{"compound": "GeB₂O₃(OH)₂", "space_group": "#8", "method": "r2SCAN", "volumetric mass density [g cm⁻³]": 3.19, "energy relative to competing phases [meV per atom]": 96, "cohesive energy Ec [eV atom⁻¹]": 5.30}
{"compound": "rock-salt terbium arsenide", "method": "PBEsol, Reuss's bound at 300 K", "PBEsol Reuss bulk modulus KR at 300 K [GPa]": 80.7}
{"compound": "rock-salt niobium carbide", "system": "wavelength: 633, thickness: 10", "method": "PBEsol, for the best-conducting or the mean polarisation", "remark": "above a zero of ε1 at 1.98 eV that is too damped to count", "lowest plasmon energy (best-conducting or mean polarization) [eV]": 17.32}
{"compound": "LiCuO₂", "space_group": "#12", "method": "r2SCAN+rVV10", "volume per atom [A^3/atom]": 9.1}
{"compound": "KNaH₂", "space_group": "#194", "method": "r2SCAN+rVV10", "computed energy gap [eV]": 3.88}
{"compound": "β-rubidium oxalate", "method": "HSE06", "ε(0)": 6.4}
{"compound": "tellurium dioxide", "space_group": "#14", "method": "rev-vdW-DF2", "volume per atom [A^3/atom]": 15.4, "expt.": "TeO2 (P41212): volume = 14.66 Å³/atom (diffraction)"}
{"compound": "YP₃", "space_group": "#166", "method": "HSE06", "computed lowest direct bandgap [eV]": 1.00}
{"compound": "Al₂O₂(C₄O₄)", "space_group": "#12", "method": "r2SCAN+rVV10", "volumetric mass density [g cm⁻³]": 2.51, "energy relative to competing phases [meV per atom]": 380, "cohesive energy Ec [eV atom⁻¹]": 6.16}
{"compound": "LiSrTa₂O₆(OH)", "space_group": "#40", "method": "r2SCAN", "E_f [eV atom⁻¹]": -2.88}
{"compound": "matlockite-type strontium fluorobromide", "method": "HSE06", "computed lowest direct bandgap [eV]": 6.46}
{"compound": "CaAuAs", "space_group": "#194", "system": "temperature: 300, doping: 20", "method": "a constant relaxation time in r2SCAN with spin-orbit coupling", "constant-relaxation-time thermoelectric power for 10²⁰ electrons/cm³ at 300 K [μV/K]": -27, "constant-relaxation-time thermoelectric power for 10²⁰ holes/cm³ at 300 K [μV/K]": 20}